Computed values

rock-salt strontium sulphide [Fm3̄m], +1.5% shear strain between [001] and [110] | GW (G0W0@PBE) | calculated band-gap energy 3.85 eV [observed: unstrained SrS (Fm-3m): band gap = 4.32 eV (an indirect gap, at an unstated temperature)]
B2 PdCu [Pm3̄m], -2% uniaxial strain along [110] | DFT-PBEsol | calculated band-gap energy 0.00 eV [observed: unstrained PdCu (Pm-3m): band gap = 0 eV (metallic, no gap)]
HgGa₂Te₄ (mercury gallium telluride) [I4̄], on the lattice of HgIn2Te4 | HSE06@PBE | calculated band-gap energy 1.23 eV
Ta₃NbC₂ [P3m1] | RPBE | calculated band-gap energy 0.00 eV
NaLi₂Sb [Fm3̄m] | DFT (LDA) | calculated band-gap energy 0.62 eV
ZnSiN2 [R-3m], -2% biaxial strain in the (11-20) plane | PBE+D3+U | calculated band-gap energy 2.64 eV
w-boron nitride [P6₃mc], -3.6% biaxial strain in the (10-10) plane | GW (G0W0@PBE) | calculated band-gap energy 6.55 eV [observed: unstrained BN (phase not stated): band gap = 6.4 eV (300 K, indirect)]
B₂NAs [P4̄m2], -2% biaxial strain in the (001) plane | DFT-PBEsol | calculated band-gap energy 0.00 eV
Na₃OCl [Pm3̄m] | DFT-PBEsol | calculated band-gap energy 2.08 eV
BSb (boron antimonide) [Fmm2] | DFT-r2SCAN | calculated band-gap energy 0.00 eV
KTaO₃ (potassium tantalum oxide) [Pm3̄m] | HSE06@PBE | calculated band-gap energy 3.90 eV [observed: band gap = 3.5 eV (perovskite, approximate)]
ε-FeSi [P213] | GW (G0W0@PBE) (remark: doubtful) | calculated band-gap energy 0.18 eV [observed: band gap = 0.06 eV (B20 cubic chiral, single crystal, electrical resistivity)]
GaAlN₂ [R3m] | PBE+D2 | calculated band-gap energy 2.59 eV
TaTiC₂ [P4/mmm], 1 + 1 superlattice | DFT (LDA) | calculated band-gap energy 0.00 eV
GeO₂ (germanium oxide) [Cc] | revTPSS | calculated band-gap energy 3.85 eV [observed: GeO2 (rutile, P42/mnm): band gap = 4.68 eV (10 K, optical absorption)]
NaCl (table salt) | rSCAN | calculated band-gap energy 5.87 eV [observed: band gap = 8.8 eV (single crystal, approximate, from Wannier-Mott exciton series limit)]
LiBaBi [P6₃/mmc], on the lattice of LiBaSb | GW (G0W0@PBE) | calculated band-gap energy 0.85 eV
Ga2AlP3 [I-4m2] | DFT (LDA) | calculated band-gap energy 1.47 eV
K2PdBr4 [P4/mmm], +3% uniaxial strain along [001], other dimensions held | PBEsol0 | calculated band-gap energy 3.21 eV [observed: unstrained K2PdBr4 (P4/mmm): optical gap = 1.82 eV (single crystal, 8 K, optical absorption)]
Cu₂O (dicopper oxide) [Pn3̄m], +0.5% uniaxial strain along [001] | DFT-r2SCAN | calculated band-gap energy 0.76 eV [observed: unstrained Cu2O (Pn-3m): band gap = 2.17 eV (yellow series)]
InP (indium(III) phosphide), +0.75% biaxial strain in the (111) plane | HSE06@PBE | calculated band-gap energy 1.20 eV [observed: unstrained InP (F-43m): band gap = 1.35 eV (300 K)]
rock-salt lithium chloride [Fm3̄m] | rev-vdW-DF2 | calculated band-gap energy 6.49 eV [observed: band gap = 9.4 eV (NaCl structure)]
PtP2 [Pa-3], on the lattice of NiP2 | DFT-PBEsol | calculated band-gap energy 1.03 eV
galena (PbS) [Fm-3m], +3.6% biaxial strain in the (001) plane | GW (G0W0@PBE) | calculated band-gap energy 0.91 eV [observed: unstrained PbS (Fm-3m): band gap = 0.41 eV (direct)]